First-principles data

DFT-HSE06 gives Rb2LiLuF6 (Fm-3m) a calculated Eg of 9.2 eV.
DFT-PBE gives V₃BC₂ (Cmcm) a calculated Eg of 0.0 eV.
DFT-HSE06 predicts that Na2FeAgAs2 (P-4m2) has a calculated Eg of 0.5 eV.
DFT-HSE06 gives RbPaS₃ (Pnma) a calculated Eg of 2.7 eV.
DD-r²SCANH with spin-orbit coupling gives Rb₂NaRhF₆ (Fm3̄m) a calculated Eg of 8.0 eV.
DFT-HSE06 predicts that TlBa₂TaO₆ (R3̄) has a calculated Eg of 3.8 eV.
DD-r²SCANH gives SrSm2BeO5 (P2221) (remark: 4f levels left out) a calculated Eg of 6.4 eV.
HSEsol gives Tl₂ZrO₃ (Cmcm) a calculated Eg of 2.8 eV.
DFT-HSE06 predicts that rhombohedral CsGeBr3 (R3m) has a calculated Eg of 1.4 eV.
DFT-HSE06 gives KNa₂Au₃As₂ (R3̄m) a calculated Eg of 0.6 eV.
DFT-r2SCAN predicts that Li₂SrCa₂O₄ (R3̄m) has a calculated Eg of 4.2 eV.
HSE06+D3 predicts that CH₅PO (C2/m) has a calculated Eg of 3.8 eV.
r²SCANh gives dilithium oxide (P2/m) a calculated Eg of 3.7 eV. When Li2O (Fm-3m) is measured, the band gap is 8.0 eV.
DFT-HSE06 predicts that NaCu₂NbS₄ (Ama2) has a calculated Eg of 2.6 eV.
r²SCAN+rVV10 gives AuInSe₂ (I4̄2m) a calculated Eg of 1.8 eV.
DFT-r2SCAN predicts that LiTa(BO3)2 (R-3) has a calculated Eg of 4.6 eV.